DFT results

formula; space group; case; experiment; theory; remark; result
InGaAlBAs2N2; P1; -; -; optB88-vdW; -; computed energy gap 0.00 eV
zinc-blende BP; F-43m; +4.5% shear strain between [110] and [001]; -; GGA-PBEsol; -; frequency of the lowest Γ-point optical mode (negative values denote imaginary frequencies) 785.9 cm⁻¹
Hf2V2W3; R-3m; -; -; GGA-PBEsol; -; "electronic DOS in a window of about ±0.2 eV centered on the Fermi energy 1.213 states/eV per atom; arithmetic mean of the Voigt and Reuss shear moduli 57.99 GPa; Young's modulus (Voigt–Reuss–Hill average) 159.2 GPa; elastic tensor component C11 286.4 GPa; elastic tensor component C12 160.3 GPa; elastic tensor component C13 173.4 GPa"
ordered Ga0.4Al0.6P0.8As0.2; Imm2; at 8 GPa; -; HSE; -; volume per atom 19.4 A^3/atom
ordered Mg0.5Zn0.5S; P3m1; at 8 GPa; -; r²SCAN; -; "direction-averaged lattice contribution to the thermal conductivity at 300 K 14.56 W/(m K); κ_L (⊥ c, 300 K) 15.85 W/(m K); κ_L,c(300 K) 11.99 W/(m K); isotropic average of the lattice thermal conductivity tensor at 300 K in the absence of isotopic disorder 15.32 W/(m K)"
Ru4ZrGe3; Im-3m; -; -; r²SCAN+D3(BJ); -; volume per atom 14.2 A^3/atom
Ca6GeO8; Fm-3m; -; -; GGA-PBEsol; -; volume per atom 13.7 A^3/atom
SrLiZn; P4/nmm; -; -; MS1; -; computed energy gap 0.00 eV
La2Rh3Ni; R-3m; -; -; PBEsol+SOC; -; electronic DOS in a window of about ±0.4 eV centered on the Fermi energy 0.631 states/eV per atom
RuPt; P4/mmm; +4.5% shear strain between [100] and [001]; -; GGA-PBEsol; -; frequency of the lowest Γ-point optical mode (negative values denote imaginary frequencies) 146.9 cm⁻¹
stannite-type Ag2ZnGeS4; -; -; -; GGA-PBEsol; -; m_e* 0.11 mₑ
Sr5CaGa4As8; C2; -; -; r²SCAN+D3(BJ); -; heat of formation -1.08 eV per atom
BaIrCoB2; I-4m2; -; -; HSE; -; volume per atom 16.5 A^3/atom
Nb7MoC4; P3m1; -; -; PET-MAD-S 1.6 (machine-learned potential); -; "isotropic aggregate V_S 2.957 km/s; Debye temperature from elastic constants 411.3 K"
wurtzite magnesium selenide; -; -; MgSe (phase not stated): cohesive energy 662 kJ/mol, or 3.43 eV per atom (heats of formation); AFQMC; -; E_coh per atom 3.596 eV per atom
chalcopyrite-type CuPN2; -; -1.2% uniaxial strain along [001]; -; GGA-PBEsol; -; "energy relative to the unstrained structure 0.916 meV atom⁻¹; tension-positive uniaxial stress -2.559 GPa"
TaWNb8; P-1; -; -; GGA-PBEsol; -; volume per atom 17.3 A^3/atom
LaBS3; C2/m; -; LaBS3 (Pna21): band gap 3.18 eV; GW (G0W0@HSE06); -; computed energy gap 3.33 eV
V2Pd; P4/nmm; -; -; HSE; -; computed energy gap 0.00 eV
TaVSe5; P-1; -; -; GGA-PBEsol; -; heat of formation -0.51 eV per atom
SrCo2P2; P3221; on the lattice of SrIr2P2; -; r²SCAN+rVV10; doubtful: the gap is so narrow that the bands may be crossed or inverted; computed energy gap 0.10 eV
Cs2Na2TiTe4; C222; -; -; r²SCAN; doubtful; m_e* 4.91 mₑ
Mg3ZnS3Se; P3m1; -; -; MACE-MPA-0 (machine-learned potential); -; volume per atom 23.4 A^3/atom
Sn2Ge3Se2S3; Cm; -; -; PET-OMat-S (machine-learned potential); -; largest normal-mode wavenumber at the simulation cell's Brillouin-zone center 233.7 cm⁻¹
Mg2SiO4 (dimagnesium silicate); P-3m1; +3.6% uniaxial strain along [11-20], other dimensions held; -; r²SCAN; -; "avg. NN distance r_NN 1.774 angstrom; shortest O nearest-neighbour distance 1.619 angstrom; longest O bond length in the first coordination shell 1.659 angstrom"
TaMoN; P4/nmm; -; -; PET-OMAD-S (machine-learned potential); -; "elastic tensor component C44 143.0 GPa; ν_VRH 0.278; longitudinal sound speed in the polycrystalline material 6.261 km/s; isotropic aggregate V_S 3.472 km/s; Debye temperature from elastic constants 501.2 K"
AgHg2AlSe3S; Cm; -; -; LDA; -; volume per atom 24.9 A^3/atom
AgZn2I5; P1; -; -; r²SCAN; -; "cell length a 6.825 angstrom; unit-cell edge length b 7.161 angstrom; unit-cell edge length c 7.819 angstrom; theoretical density 4.721 g/cm^3; avg. NN distance r_NN 2.617 angstrom; shortest I nearest-neighbour distance 2.550 angstrom"
AuSbSe2; R-3m; -; -; PET-OMAD-S (machine-learned potential); without LO-TO splitting; top zone-centre optical mode 255 cm⁻¹
Sc2FeCuCo4C2; I4/mmm; at 2 GPa; -; vdW-DF3-opt1; -; electronic DOS in a window of about ±0.2 eV centered on the Fermi energy 0.580 states/eV per atom
ordered Sc0.5Ga0.25Al0.25N; P4/mmm; -; -; HSE12; -; volume per atom 10.2 A^3/atom
Rb2NaRhF6; Fm-3m; -; -; GGA-PBEsol; without LO-TO splitting; top zone-centre optical mode 543 cm⁻¹